Benchmark for MoPt2 (Immm)

Volume. Calculations give 15 Å³/atom with vdW-DF-cx, 14.75 Å³/atom with HISS, 14.85 Å³/atom with MS-PBEl, 15.11 Å³/atom with r2SCAN, 14.9 Å³/atom with HSE06, 15.36 Å³/atom with PET-OMat-S (machine-learned potential), 14.97 Å³/atom with r2SCAN+rVV10, 15.57 Å³/atom with BEEF-vdW, 15.38 Å³/atom with PBE, 14.95 Å³/atom with OFR2, 14.86 Å³/atom with PBEsol, 15.48 Å³/atom with optB88-vdW, 14.62 Å³/atom with LDA and 15.52 Å³/atom with CHGNet 0.3.0 (machine-learned potential). Measurements give 15.06 Å³/atom (diffraction).